| crystal | space group | experimental value | method | cell volume per atom [Å^3/atom] |
|---|---|---|---|---|
| Na2Fe3F8 | C2/m | - | r2SCAN+U | 14 |
| hexagonal PrNiP | #194 | - | r2SCAN | 19 |
| cubic CsUO<sub>3</sub> | #221 | - | r2SCAN+U | 17 |
| rhombohedral Cs<sub>4</sub>Np<sub>3</sub>VS<sub>8</sub> | #166 | - | r2SCAN+rVV10 | 28 |
| Li3MnPu2Se6 | C2/m | - | r2SCAN | 23 |
| tetragonal La<sub>4</sub>AgIn | #123 | - | r2SCAN | 33 |
| trigonal KGaPH | #156 | - | r2SCAN | 20 |
| orthorhombic Au<sub>3</sub>GeBi<sub>2</sub> | #44 | - | r2SCAN | 23 |
| tetragonal Ba<sub>2</sub>Pd<sub>4</sub>GaSb<sub>3</sub> | #115 | - | r2SCAN | 24 |
| rhombohedral Zr<sub>3</sub>VF<sub>15</sub> | #167 | - | r2SCAN+U | 12 |
| CaYb(CN2)Br2 | Cm | - | r2SCAN | 20 |
| rhombohedral CaGa<sub>2</sub>Bi<sub>2</sub> | #166 | - | r2SCAN+rVV10 | 29 |
| PdPt9Sn2 | P4/mmm | - | r2SCAN | 16 |
| Ca2NiRh3Ge4 | P-4m2 | - | r2SCAN | 18 |
| tetragonal Cs<sub>2</sub>GeBr<sub>2</sub>Cl<sub>4</sub> | #139 | - | r2SCAN+rVV10 | 30 |
| monoclinic C<sub>6</sub>H<sub>4</sub>CuN<sub>6</sub>O<sub>4</sub> | #12 | volume = 12.13 Å³/atom (298 K, diffraction) | r2SCAN+rVV10 | 12 |
| C2H2N6 | P21/c | volume = 9.93 Å³/atom (298 K, diffraction) | r2SCAN+rVV10 | 9 |
| monoclinic LaAlTe<sub>2</sub> | #6 | - | r2SCAN+rVV10 | 29 |
| monoclinic Rb<sub>2</sub>Ag<sub>2</sub>ThSe<sub>4</sub> | #12 | - | r2SCAN+rVV10 | 29 |
| CaFePuO6 | P-31c | - | r2SCAN+U | 13 |
| CsPOS2 | Immm | - | r2SCAN+rVV10 | 29 |
| triclinic CsAg<sub>2</sub>MnCl<sub>6</sub> | #2 | - | r2SCAN+U+rVV10 | 30 |
| tetragonal BaIn<sub>2</sub>Te<sub>4</sub> | #87 | - | r2SCAN+rVV10 | 38 |
| orthorhombic PdCu<sub>5</sub>Zn<sub>6</sub> | #65 | - | r2SCAN | 13 |